Computed values

rutile zinc fluoride, (001) in-plane biaxial strain of +3% by HSE06@PBE => calculated VBM–CBM gap 6.04 eV [measured: unstrained ZnF2 (P42/mnm): band gap = 7.0 eV]
TaTiC2 (R-3m, #166) by GGA-PBEsol => calculated VBM–CBM gap 0.00 eV
InPS4 (I-4, #82) by HSE06@PBE => calculated VBM–CBM gap 3.35 eV [measured: band gap = 3.44 eV]
2H-silicon carbide (P63mc, #186), at 6 gigapascals by GW (G₀W₀@PBEsol) => calculated VBM–CBM gap 3.11 eV [measured: SiC (2H, P63mc) at ambient pressure: band gap = 3.2 eV]
OsAl2 (I4/mmm), -0.5% biaxial strain in the (110) plane by mBJ => calculated VBM–CBM gap 0.39 eV
Cs2HF (P4/mmm, #123) by HSE06@PBE => calculated VBM–CBM gap 3.42 eV
ScP2 (P6/mmm, #191) by GGA-PBEsol => calculated VBM–CBM gap 0.00 eV
YNiSb (F-43m) by HSEsol => calculated VBM–CBM gap 0.47 eV
boron arsenide (F-43m, #216), cell parameters taken from BP by r2SCAN meta-GGA => calculated VBM–CBM gap 1.19 eV [measured: unstrained BAs (zincblende, F-43m): band gap = 1.82 eV]
gallium phosphide, (111) in-plane biaxial strain of -1% by GW (G₀W₀@PBEsol) => calculated VBM–CBM gap 1.98 eV [measured: unstrained GaP (zincblende, F-43m): band gap = 2.25 eV (300 K)]
ordered Ga0.5Al0.5N (P4/mmm, #123), at 5 gigapascals by HSE06@PBE => calculated VBM–CBM gap 2.51 eV
cubic rubidium hexafluorogermanate (Fm-3m, #225) by optB86b-vdW => calculated VBM–CBM gap 6.34 eV